Computed values

According to DFT-PBEsol, lithium niobite (LiNbO<sub>2</sub>) (-0.75% (0001) biaxial strain) (remark: without LO-TO splitting) has a highest zone-center phonon frequency of 714 cm-1.
When NaNCO (R3m) is measured, the volume is 13.93 Å³/atom (diffraction). At the DFT-PBEsol level, rhombohedral NaNCO (R3m, #160) shows a volume of 14.2 Å³/atom.